DFT results

Q: What does HSE06@PBE give for CdZnW2O8 (space group P2) (+1.5% biaxial strain in the (010) plane)?
A: The calculated band-gap energy is 4.73 eV.

Task: estimate the PBE+D3(BJ) result for TiPt2S6 (space group P-3m1) (on the lattice of TiSn2S6).
Answer: calculated band-gap energy 0.29 eV

Task: estimate the PBE+D3(BJ) result for WMoS2Se2 (space group Pm, no. 6) (uniaxial strain ε = +4.5% along [100]).
Answer: calculated band-gap energy 0.70 eV
In the lab, WMoS2Se2 (alloy, P63/mmc) shows an optical gap of 1.74 eV (nanostructure, UV-Vis absorbance).

Task: estimate the PBEsol result for GeSi2O6 (space group C2).
Answer: calculated band-gap energy 4.52 eV

Task: estimate the HSE06@PBE result for ordered AlP0.5As0.5 (space group P-4m2, no. 115).
Answer: calculated band-gap energy 2.13 eV

Q: What does GW (G0W0@PBE) give for MoAsBr (space group R3m, no. 160) (pressurized to 0.5 GPa)?
A: The calculated band-gap energy is 0.67 eV.

Q: What does PBEsol give for Mg4VN4 (space group P-43m, no. 215) (-1.2% equibiaxial strain in (110))?
A: The calculated band-gap energy is 0.00 eV.

Q: What does PBE give for Sn2Ge5Si5 (space group P3m1, no. 156) (uniaxial strain ε = +3% along [11-20])?
A: The calculated band-gap energy is 0.00 eV.